Simulation summary

1. L21 Ni2TiGa: r²SCAN volume 12.4 Å^3/atom; vs expt.: volume 12.71 Å³/atom (diffraction)
2. YTi3O6 (P-1): r²SCAN volume 12.2 Å^3/atom